Relaxed structures from a DFT study of interstitial N in GaP (F-43m)

They can include metastable forms and reference structures, such as a clean host or a free molecule. Learned potentials proposed many of the starting structures, and made any amorphous part.

A periodic cell (Ga27NP27, charge -1), relaxed in r2SCAN with forces of up to 0.32 eV/Å left:
55
Lattice="-8.178 0 8.178 0 8.178 8.178 -8.178 8.178 0" pbc="T T T"
Ga -5.477 5.434 0.061
Ga -2.52 0.195 2.708
Ga -5.441 8.16 2.75
Ga -5.446 2.759 2.755
P -4.064 4.1 4.122
P -6.838 6.813 4.113
P -9.394 9.643 4.142
Ga -5.423 0.101 5.427
Ga -5.451 5.468 5.465
Ga -8.267 8.076 5.535
Ga -10.856 10.933 5.475
Ga -5.516 10.601 5.732
P -9.725 6.671 6.706
P -6.839 4.117 6.806
P -4.07 6.82 6.837
P -12.234 9.58 6.827
P -9.465 12.275 6.833
P -6.914 9.342 7.007
Ga -8.248 5.51 8.13
Ga -10.887 8.113 8.135
Ga -10.794 13.669 8.124
Ga -10.845 2.743 8.24
Ga -5.418 2.795 8.152
Ga -16.254 8.229 8.156
Ga -5.42 8.121 8.288
Ga -8.209 10.864 8.259
P -12.162 12.338 9.424
P -9.464 15.064 9.514
P -9.461 4.084 9.608
P -12.25 6.788 9.571
P -6.847 6.79 9.58
P -9.597 9.493 9.569
P -14.909 9.588 9.551
P -4.062 9.573 9.577
P -6.865 12.274 9.601
Ga -5.121 5.77 10.707
Ga -10.861 5.449 10.937
Ga -8.181 8.189 10.936
Ga -10.985 10.885 10.879
Ga -16.164 10.989 10.988
Ga -8.251 13.645 10.952
P -9.698 12.277 12.249
N -13.39 12.765 12.157
P -12.117 15.317 12.201
P -9.494 6.795 12.322
P -12.289 9.507 12.328
P -6.853 9.603 12.28
P -14.824 12.102 12.587
Ga -11.683 13.258 13.208
Ga -10.879 8.176 13.648
Ga -8.257 10.979 13.617
Ga -16.271 13.605 13.665
P -9.521 9.557 15.015
P -14.904 15.017 14.979
P -12.37 12.122 15.128

A periodic cell (Ga27NP27, charge -1), relaxed in r2SCAN with forces of up to 0.32 eV/Å left:
55
Lattice="-8.178 0 8.178 0 8.178 8.178 -8.178 8.178 0" pbc="T T T"
Ga -5.463 2.728 2.736
Ga -5.466 8.178 2.724
Ga -8.178 10.933 2.785
P -4.091 4.088 4.094
P -6.82 6.792 4.086
P -9.557 9.538 4.107
Ga -5.464 5.437 5.463
Ga -8.178 8.172 5.451
Ga -2.723 8.178 5.468
Ga -10.914 10.904 5.465
Ga -5.713 0.097 5.711
P -6.824 4.054 6.829
P -9.533 6.774 6.785
P -4.086 6.792 6.819
P -12.275 9.533 6.82
P -6.801 9.535 6.806
P -9.523 12.256 6.798
Ga -10.916 8.136 8.145
Ga -8.181 5.449 8.185
Ga -5.449 8.17 8.18
Ga -13.651 10.839 8.17
Ga -8.177 10.891 8.175
Ga -2.781 10.934 8.178
Ga -10.907 13.58 8.166
Ga -8.356 16.338 8.356
P -9.542 4.074 9.545
P -12.276 6.806 9.543
P -6.779 6.774 9.541
P -9.509 9.465 9.514
P -12.239 12.134 9.461
P -6.798 12.254 9.521
P -15.048 9.536 9.58
P -4.105 9.539 9.559
P -9.661 14.932 9.659
Ga -13.55 13.515 10.778
Ga -10.9 5.447 10.9
Ga -8.143 8.135 10.921
Ga -10.87 10.83 10.872
Ga -8.165 13.583 10.898
Ga -10.993 16.344 10.993
P -9.457 12.138 12.238
P -12.162 14.706 12.167
P -9.543 6.804 12.279
P -12.262 9.522 12.265
P -6.819 9.537 12.279
P -14.958 12.301 12.265
N -13.307 14.851 13.304
Ga -13.616 10.919 13.619
Ga -10.771 13.518 13.553
Ga -16.299 13.676 13.646
Ga -8.169 10.844 13.652
P -9.576 9.54 15.048
P -12.258 12.299 14.961
P -15.205 15.037 15.205
Ga -13.644 13.678 16.296
